DFT results

[DFT-PBEsol] trigonal Hf4CN2S2 (space group P-3m1, trigonal): volume per atom = 14 A^3/atom
[r2SCAN+rVV10] Cs2PuCl6 (space group P-3m1): volume per atom = 31 A^3/atom [measured: volume 32.26 Å³/atom (diffraction)]
[DFT (r2SCAN)] tetragonal RuRh2H8 (space group P4/mmm, tetragonal): volume per atom = 7 A^3/atom
[optB86b-vdW] monoclinic TeI (space group Cm, monoclinic): volume per atom = 37 A^3/atom [measured: TeI (P-1): volume 38.41 Å³/atom (diffraction)]
[DFT (r2SCAN)] cubic Mo3Zn2C (space group P4132, cubic): volume per atom = 13 A^3/atom
[DFT (r2SCAN)] monoclinic Ra5Ba3Te8I8 (space group Cm, monoclinic): volume per atom = 42 A^3/atom
[DFT (r2SCAN)] cubic K2Nb2Si3O12 (space group P213, cubic): volume per atom = 14 A^3/atom
[DFT (r2SCAN)] tetragonal CaMg2Cu2 (space group P4/mmm, tetragonal): volume per atom = 20 A^3/atom
[r2SCAN+rVV10] SbAsO3 (space group Pca21): volume per atom = 16 A^3/atom [measured: SbAsO3 (P21/c): volume 16.22 Å³/atom (diffraction)]
[DFT (r2SCAN)] orthorhombic Sr3Au2O6 (space group Pmmm, orthorhombic): volume per atom = 16 A^3/atom
[r2SCAN+rVV10] monoclinic KInIBr3 (space group Cc, monoclinic): volume per atom = 39 A^3/atom
[hybrid DFT (HSE06)] orthorhombic SrZnAsP (space group Imm2, orthorhombic): volume per atom = 22 A^3/atom
[r2SCAN+rVV10] orthorhombic LiSrBi (space group Pnma, orthorhombic): volume per atom = 29 A^3/atom
[DFT (r2SCAN)] tetragonal Rb3Ga4Al5 (space group I-4m2, tetragonal): volume per atom = 26 A^3/atom
[r2SCAN+rVV10] monoclinic KAg3Se2 (space group C2/m, monoclinic): volume per atom = 23 A^3/atom [measured: volume 23.98 Å³/atom (diffraction)]
[DFT-PBEsol] cubic Mg3Pd4Sb4 (space group P-43m, cubic): volume per atom = 22 A^3/atom